DFT results

SrAuO₂ (space group C2/m) by MACE-MPA-0 (machine-learned potential) -> average volume per atom 16.3 Å3/atom
BaAl₂O₄ (space group C2) by DFT (PBEsol) -> average volume per atom 14.8 Å3/atom [measured: BaAl2O4 (P6322): volume = 14.88 Å³/atom (diffraction)]
α-Ta by DFT-LDA -> average volume per atom 17.2 Å3/atom [measured: volume = 18.06 Å³/atom (diffraction)]
InSbO₃ (space group R3m), at 4.5 GPa by MS-B86bl -> average volume per atom 15.5 Å3/atom
15R-SiC, -0.8% uniaxial strain along [11-20] by DFT (PBEsol) -> average volume per atom 10.3 Å3/atom [measured: unstrained SiC (P3m1): volume = 10.34 Å³/atom (diffraction)]
Y3Au2Ag (space group P4/mmm) by r2SCAN+D3(BJ)+SOC -> average volume per atom 22.8 Å3/atom
TiW₄ (space group I4/m) by SG4 -> average volume per atom 15.6 Å3/atom
Sc₂Se₃ (space group Pnma) by DFT (PBEsol) -> average volume per atom 20.4 Å3/atom
Zn2As3Br (space group C2/c) by PET-MAD-S 1.6+D3(BJ) (machine-learned potential) -> average volume per atom 22.2 Å3/atom
Ti2SnPtS8 (space group P3m1) by rVV10 -> average volume per atom 20.7 Å3/atom
Rh6CuNiAl4 (space group I4/mmm), -2.25% biaxial strain in the (100) plane by DFT (PBEsol) -> average volume per atom 12.5 Å3/atom
CdMgSTe (space group Pmm2) by TM -> average volume per atom 28.3 Å3/atom
Ge₂BiSbSe₆ (space group R3) by HSE06+D3(BJ) -> average volume per atom 25.6 Å3/atom
BeCu₂GeTe₄ (space group I-42m) by HSE06 hybrid DFT -> average volume per atom 25.8 Å3/atom
ScW (space group P4/nmm) by DFT (PBEsol) -> average volume per atom 19.2 Å3/atom
ordered MgTe₀.₂₅Se₀.₇₅ (space group P6₃mc) by MS2 -> average volume per atom 27.9 Å3/atom
RuCd₂ (space group I4/mcm) by PET-OMat-S (machine-learned potential) -> average volume per atom 19.7 Å3/atom
Sb3Al2P3As2 (space group Imm2) by MACE-MPA-0 (machine-learned potential) -> average volume per atom 26.8 Å3/atom
CuCrO₂ (space group Cmcm) by MACE-MPA-0 (machine-learned potential) (remark: doubtful: it relaxed to a cell whose proportions differ from the given one's by over 8%) -> average volume per atom 11.5 Å3/atom [measured: CuCrO2 (R-3m): volume = 10.91 Å³/atom (diffraction)]
MgZrIrCo (space group F-43m) by HSE12 -> average volume per atom 15.3 Å3/atom
K₂CdSnS₄ (space group I-42m), at 4.5 GPa by SevenNet-l3i5 (machine-learned potential) -> average volume per atom 23.1 Å3/atom
Hf₆W₃Pd₂Au (space group Cmmm) by PET-MAD-S 1.6 (machine-learned potential) -> average volume per atom 18.3 Å3/atom
GePb₂Si₂C₄Sn (space group P1), +0.5% uniaxial strain along [001] by DFT (PBEsol) -> average volume per atom 16.1 Å3/atom
Sr₂ZnCd₃Sn₂Si₂ (space group C2) by HSE06 hybrid DFT -> average volume per atom 24.7 Å3/atom